| Compound | Symmetry | Case | Theory | Remark | Computed E_gap [eV] | observed |
|---|---|---|---|---|---|---|
| manganese ditelluride (MnTe2) | No. 166 | (0001) in-plane biaxial strain of -2.4%, no out-of-plane cell relaxation | r2SCAN+rVV10 | - | 0.00 | - |
| molybdenum diphosphide (MoP2) | No. 36 | +0.75% uniaxial strain parallel to [100] | HSE06 | - | 0.00 | unstrained MoP2 (orthorhombic Cmc21): band gap = 0 eV (metallic, no gap) |
| Zn5CoZr | No. 123 | - | LDA | - | 0.00 | - |
| Ta3NaK2O9 | No. 164 | biaxial ε∥ = -1.6%, (0001) plane | PBEsol | - | 2.17 | - |
| MnUBa2S6 | No. 225 | +0.5% uniaxial strain parallel to [110] | HSE06 | - | 1.31 | - |
| MnMgSe2 | No. 115 | biaxial ε∥ = +2%, (001) plane | mTASK | doubtful: the cells may be in different spin or electronic states, so their differences needn't come from the stated change | 3.39 | - |
| Al2Cu3AgIr2 | No. 160 | biaxial ε∥ = +1%, (0001) plane | r2SCAN | - | 0.00 | - |
| NiMoNb2Ti2 | No. 99 | (110) in-plane biaxial strain of +3%, no out-of-plane cell relaxation | HISS | - | 0.00 | - |